First-principles data

Calculations on Y₂FeAl₃ (R3̄m, #166) with DFT (r2SCAN) yield a ΔHf of -0.4 eV/atom.
With hybrid DFT (HSE06), we obtain for CsVO₃ (Pbcm, #57) a ΔHf of -2.4 eV/atom.
With DFT (r2SCAN), we obtain for Mg7In5 (C2/m) a ΔHf of -0.1 eV/atom.
Calculations on Tl2O3 (Ia-3) with DFT (r2SCAN) yield a ΔHf of -0.8 eV/atom. Measurements on it find a formation enthalpy of -390 kJ/mol (298 K, Kubaschewski thermochemical tables).
Calculations on Cu₂FeI₄ (I4̄2m, #121) with hybrid DFT (HSE06) yield a ΔHf of -0.5 eV/atom.
With DFT (r2SCAN), we obtain for Mg₂CdSe₃ (Cc, #9) a ΔHf of -1.2 eV/atom.
Calculations on Bi₃In₂Se₇I (Pnma, #62) with r2SCAN+rVV10 yield a ΔHf of -0.5 eV/atom.
Calculations on BaZnCoF7 (P21/c) with r2SCAN+U yield a ΔHf of -2.9 eV/atom.
With r2SCAN+rVV10, we obtain for CuGaGeS4 (I-4) a ΔHf of -0.6 eV/atom.
Calculations on BaPt₃Si (P4mm, #99) with DFT (r2SCAN) yield a ΔHf of -0.9 eV/atom.
Calculations on Ba₅Hg (C2/m, #12) with DFT (r2SCAN) yield a ΔHf of -0.2 eV/atom.
With DFT (r2SCAN), we obtain for Ni₃FeS₄ (C2/m, #12) a ΔHf of -0.5 eV/atom.